Computed values

Within DFT (PBEsol), BeZnS$_2$ (space group P3m1) is found to have an elastic-constant Debye temperature T$_D$ of 465.8 K.
Within DFT (PBEsol), Ir2CuAl (space group P4/mmm) is found to have an elastic-constant Debye temperature T$_D$ of 376.9 K.
Within DFT (PBEsol), BeCdSSe (space group P3m1) is found to have an elastic-constant Debye temperature T$_D$ of 282.7 K.
WGeTi (space group I4mm) was studied in DFT (PBEsol), where its elastic-constant Debye temperature T$_D$ equals 409.2 K.
ilmenite-type magnesium metagermanate (at 12 GPa) was studied in DFT (PBEsol), where its elastic-constant Debye temperature T$_D$ equals 742.7 K.
Within r2SCAN meta-GGA, fluorite-type scandium dihydride (space group Fm$\bar{3}$m) is found to have an elastic-constant Debye temperature T$_D$ of 805.6 K.
ordered Sc$_{0.5}$In$_{0.5}$N (space group R$\bar{3}$m) was studied in DFT (PBEsol), where its elastic-constant Debye temperature T$_D$ equals 594.5 K.
AuCuGe$_2$ (space group P$\bar{3}$m1) was studied in DFT (PBEsol), where its elastic-constant Debye temperature T$_D$ equals 225.9 K.
Within DFT (PBEsol), ordered AlP$_{0.5}$As$_{0.5}$ (space group P3m1) is found to have an elastic-constant Debye temperature T$_D$ of 434.8 K.
AlB2-type vanadium diboride (space group P6/mmm) (at 5 GPa) was studied in DFT (PBEsol), where its elastic-constant Debye temperature T$_D$ equals 1185 K. In experiments on VB2 (P6/mmm) at ambient pressure, the Debye temperature is 693 K (calorimetric, low-temperature heat capacity).
hexagonal close-packed lutetium (at 1 GPa) was studied in DFT (PBEsol), where its elastic-constant Debye temperature T$_D$ equals 203.9 K. Experimentally, Lu (P63/mmc) at ambient pressure has a Debye temperature of 166 K (298 K).
BaAlGe (space group P$\bar{6}$m2) was studied in PBE+D3(BJ), where its elastic-constant Debye temperature T$_D$ equals 300.9 K.
Within DFT (PBEsol), TiSi3C4 (space group P3m1) is found to have an elastic-constant Debye temperature T$_D$ of 774.1 K.
Within DFT (PBEsol), SrGaGeH (space group P3m1) (+2% biaxial strain in the (0001) plane) is found to have an elastic-constant Debye temperature T$_D$ of 343.9 K.
Within DFT (PBEsol), HfWSi (space group P3m1) is found to have an elastic-constant Debye temperature T$_D$ of 223.9 K.
LiSbTe$_2$ (space group R$\bar{3}$m) was studied in DFT-LDA, where its elastic-constant Debye temperature T$_D$ equals 219.6 K.
Within DFT (PBEsol), TiSi$_2$C$_3$ (space group P3m1) is found to have an elastic-constant Debye temperature T$_D$ of 719.6 K.
Within DFT (PBEsol), BaAgTeF (space group P4/nmm) is found to have an elastic-constant Debye temperature T$_D$ of 188.6 K.
Within vdW-DF-C09, LaScO3 (space group P-6m2) is found to have an elastic-constant Debye temperature T$_D$ of 368.2 K.
Within r2SCAN meta-GGA, RhCuAl$_2$ (space group P4/mmm) is found to have an elastic-constant Debye temperature T$_D$ of 473.4 K.
ordered Ta$_{0.5}$Nb$_{0.5}$P (space group P$\bar{6}$m2) was studied in DFT (PBEsol), where its elastic-constant Debye temperature T$_D$ equals 500.6 K.
Within r2SCAN meta-GGA, beta-CoGa is found to have an elastic-constant Debye temperature T$_D$ of 442.4 K.
Within r2SCAN meta-GGA, RuCuAl$_2$ (space group P4/mmm) is found to have an elastic-constant Debye temperature T$_D$ of 527.1 K.
B2PSb (space group R3m) (+3% uniaxial strain along [0001]) was studied in DFT (PBEsol), where its elastic-constant Debye temperature T$_D$ equals 620.2 K.
BeHgS$_2$ (space group P$\bar{4}$m2) was studied in DFT (PBEsol), where its elastic-constant Debye temperature T$_D$ equals 286.3 K.
Within DFT-LDA, Zr2CN (space group P4/mmm) is found to have an elastic-constant Debye temperature T$_D$ of 736.4 K.
Within PET-OMat-S (machine-learned potential), InGaBP$_3$ (space group Imm2) is found to have an elastic-constant Debye temperature T$_D$ of 424.5 K.
WC-type molybdenum phosphide (at 2 GPa) was studied in DFT (PBEsol), where its elastic-constant Debye temperature T$_D$ equals 610.4 K. Experiment gives MoP (hexagonal WC-type, P-6m2) at ambient pressure a Debye temperature of 573 K (single crystal, calorimetric, specific heat).
Within DFT (PBEsol), B2 YCu is found to have an elastic-constant Debye temperature T$_D$ of 300.1 K. Experimentally, YCu (Pnma) has a Debye temperature of 260 K (calorimetric, calorimetry 2-80 K).
Within r2SCAN meta-GGA, TiWIrAl (space group F$\bar{4}$3m) is found to have an elastic-constant Debye temperature T$_D$ of 350.0 K.
LaHg2 (space group P6/mmm) was studied in DFT (PBEsol), where its elastic-constant Debye temperature T$_D$ equals 178.8 K.
AlB$_2$N$_2$P (space group P3m1) (-3% biaxial strain in the (0001) plane) was studied in DFT (PBEsol), where its elastic-constant Debye temperature T$_D$ equals 796.6 K.